Simulation summary

Calculations on MnCoFe6 (Pmm2) with DFT-r2SCAN (remark: doubtful: it includes the strain energy of another functional's geometry) yield an energy of formation of 0.60 eV per atom.
Calculations on NbNiSi (F-43m) with PET-OMat-S (machine-learned potential) yield a bulk modulus of 181 GPa.
Calculations on Ga7AlN8 (P3m1) (biaxial ε_∥ = -2%, (0001) plane) with GFN1-xTB (tight binding) yield an energy relative to the unstrained cell of 7.181 meV/atom and a mean in-plane stress, positive in tension of -4.609 GPa.
With DFT-PBEsol, we obtain for IrNiGeSi (Pm) a density of states within about 0.2 eV of the Fermi level of 0.342 states/eV per atom.
Calculations on Ag2SO4 (Fddd) (constrained to the Na2SO4 lattice) with DFT-PBEsol yield a computed band gap of 1.21 eV. In experiments on Ag2SO4 (Fddd), the optical gap is 3.86 eV (at room temperature, by diffuse reflectance, on a polycrystalline sample).
With DFT (LDA), we obtain for Cs3Rb2Cl5 (P4/mmm) a hole mass (harmonic mean over directions) of 1.163 m_e.
Calculations on ZrPt7Si8 (Pm) with DFT-r2SCAN yield a density of 11.18 g/cm³, a mean distance to the nearest neighbour of 2.439 Å, a lattice constant a of 8.328 Å, a lattice constant b of 3.606 Å, a lattice constant c of 8.349 Å and a β of the conventional cell of 95.29 °.
With DFT (LDA), we obtain for MgNi2Ga (Fm-3m) a density of states within about 0.2 eV of the Fermi level of 0.568 states/eV per atom, a mean Fermi velocity of 5.628 10⁵ m/s, a shear modulus (Hill average) of 52.02 GPa, a Young's modulus (Hill average) of 140.3 GPa, an elastic constant C11 of 176.7 GPa and an elastic constant C12 of 144.1 GPa.
With DFT-PBE, we obtain for SnSiO4 (Fmmm) a lattice constant a of 5.576 Å, a lattice constant b of 13.36 Å, a lattice constant c of 15.04 Å, a density of 2.500 g/cm³ and a mean distance to the nearest neighbour of 1.721 Å.
Calculations on Hf2CoNi3Si4 (C222) (-3% uniaxial strain along [100], other dimensions held) with MACE-MPA-0 (machine-learned potential) yield an energy relative to the unstrained cell of 11.42 meV/atom and a uniaxial stress, positive in tension of -9.381 GPa.
Calculations on InSc2BN4 (Cm) with DFT-PBEsol yield a volume of 12.3 Å³ per atom.
With DFT-PBE, we obtain for GeSiN2O (Cm) (uniaxial strain ∥ [100]: -1.5%) a volume of 13.0 Å³ per atom.
With vdW-DF, we obtain for Sr2LaRuO6 (R-3) (+3% (11-20) biaxial strain, out-of-plane dimension fixed) (remark: doubtful) a mean electron mass of 0.84 electron masses.
Calculations on LaAlGe (I41md) (+0.75% uniaxial strain along [110]) with DFT-PBE yield a lattice constant a of 4.391 Å, a lattice constant c of 14.85 Å, a density of 5.532 g/cm³, a mean distance to the nearest neighbour of 2.756 Å, a shortest distance from Al to its first shell of neighbours of 2.482 Å and a longest distance from Al to its first shell of neighbours of 2.517 Å. Experiment gives unstrained LaAlGe (tetragonal, ordered alpha-ThSi2 derivative, I41md) a = 4.339, c = 14.821 Å (single crystal, 300 K, powder XRD).
Calculations on Sn3N4 (I-43d) with PET-MAD-S 1.6 (machine-learned potential) yield a lowest optical phonon at the zone centre (negative if imaginary) of 79.78 cm⁻¹.
Calculations on Hf4Zr3Mn (Pmm2) with DFT-PBE yield a volume of 21.8 Å³ per atom.
With LAK, we obtain for FeCo7 (Cmm2) (remark: doubtful: it includes the strain energy of another functional's geometry) an energy of formation of 0.03 eV per atom.
With PBE+D3(BJ), we obtain for cubic BP (uniaxial strain ∥ [110]: -3%) a volume of 11.4 Å³ per atom. Experiment gives unstrained BP (F-43m) a volume of 11.68 Å³/atom (diffraction).
With PET-OMAD-S (machine-learned potential), we obtain for InGa3B2N6 (P3m1) an energy of formation of -0.32 eV per atom.
With DFT-PBEsol, we obtain for LiScO2 (R-3m) an energy of formation of -3.06 eV per atom.
With DFT-PBEsol, we obtain for Nb3Al5 (Pmmm) (biaxial ε_∥ = -0.75%, (001) plane) a lattice constant a of 3.807 Å, a lattice constant b of 3.992 Å, a lattice constant c of 8.368 Å, a density of 5.401 g/cm³, a mean distance to the nearest neighbour of 2.738 Å and a shortest distance from Al to its first shell of neighbours of 2.696 Å.
With DFT-PBE, we obtain for Nb3W2Mo (P3m1) (+1.6% strain along [11-20], no Poisson relaxation) a density of states within about 0.2 eV of the Fermi level of 0.680 states/eV per atom, an energy relative to the unstrained cell of 3.870 meV/atom and a uniaxial stress, positive in tension of 4.947 GPa.
With DFT-r2SCAN, we obtain for RbLaTiNbO6 (F-43m) a density of states within about 0.2 eV of the Fermi level of 0.215 states/eV per atom.
Calculations on fluorite TiO2 (Fm-3m) with DFT-r2SCAN (remark: without LO-TO splitting) yield a top optical phonon of 592 cm⁻¹. In the lab, TiO2 (P42/mnm) shows a highest zone-centre phonon of 828 cm⁻¹ (300 K, polarised Raman).